{"compound": "ZrAuGa", "space_group": "P-6m2", "method": "r2SCAN", "formation energy from the elements [eV per atom]": -0.7}
{"compound": "CdZnGaAlSbAsS2", "space_group": "P21", "method": "r2SCAN", "calculated Eg (direct) [eV]": 1.70}
{"compound": "orthorhombic Mo4HgS8", "space_group": "Cmc21, no. 36", "method": "HSE06", "calculated Eg (direct) [eV]": 1.12, "calculated band gap with SOC [eV]": 1.10}
{"compound": "orthorhombic Al2SrC2", "space_group": "Fddd, no. 70", "method": "r2SCAN", "volume per atom [Å³ per atom]": 14}
{"compound": "(001)-oriented monoclinic AlGaTa3Ti4C6 surface", "space_group": "P2/m, no. 10", "method": "r2SCAN", "electron work function [eV]": 4.1}
{"compound": "tetragonal RuTa4", "space_group": "I4/m, no. 87", "method": "r2SCAN", "mean energy for a set of vacant lattice sites [eV]": 3.20}
{"compound": "triclinic InScBi2Sr4O12", "space_group": "P-1, no. 2", "method": "r2SCAN+rVV10", "modulus of rigidity (G) [GPa]": 72, "Young's modulus [GPa]": 185}
{"compound": "orthorhombic NbTi3LaN5", "space_group": "Pmmn, no. 59", "method": "PBEsol", "formation energy from the elements [eV per atom]": -1.6}
{"compound": "HgBe2Te3", "space_group": "Imm2", "system": "(100) surface", "method": "r2SCAN+rVV10", "VBM depth below vacuum [eV]": 5.4}
{"compound": "Mg3In4", "space_group": "Cmmm", "method": "r2SCAN+rVV10", "volume per atom [Å³ per atom]": 23}
{"compound": "tetragonal zinc germanium phosphide", "space_group": "P-42c, no. 112", "system": "start: r²SCAN", "method": "G0W0@r2SCAN", "G0W0-corrected r2SCAN minimum direct band gap [eV]": 1.39, "energy difference between the lowest direct and fundamental quasiparticle gaps (G₀W₀, r²SCAN starting point) [eV]": 0.36, "expt.": "ZnGeP2 (I-42d): smallest direct gap 2.34 eV (300 K, reflectance spectra)"}
{"compound": "orthorhombic Cd8Hg2Au4Pd3Rh2", "space_group": "Cmmm, no. 65", "method": "r2SCAN", "formation energy from the elements [eV per atom]": -0.2}
{"compound": "hexagonal Sn3Fe5", "space_group": "P63/mcm, no. 193", "method": "r2SCAN", "maximum local magnetic moment [Bohr magnetons]": 2.88, "Js [T]": 0.74, "magnitude of the spin polarisation of the Fermi-level density of states [%]": 34, "E(lowest non-FM order) − E(FM) [meV per magnetic atom]": -16, "expt.": "Sn3Fe5 (B8_2, P63/mmc): ordered moment 2.1 μB (for Fe, 77 K)"}
{"compound": "orthorhombic NiSrO2", "space_group": "P212121, no. 19", "method": "r2SCAN", "formation energy from the elements [eV per atom]": -2.1}
{"compound": "orthorhombic Al2Ga4AuAg2Li3O12", "space_group": "Cmcm, no. 63", "method": "r2SCAN", "formation energy from the elements [eV per atom]": -2.0}
{"compound": "tetragonal strontium peroxide", "space_group": "I4/mmm, no. 139", "method": "r2SCAN", "remark": "without LO-TO splitting", "highest-frequency Γ mode without LO–TO splitting [1/cm]": 928, "expt.": "highest zone-centre phonon 865 cm⁻¹ (powder, Raman)"}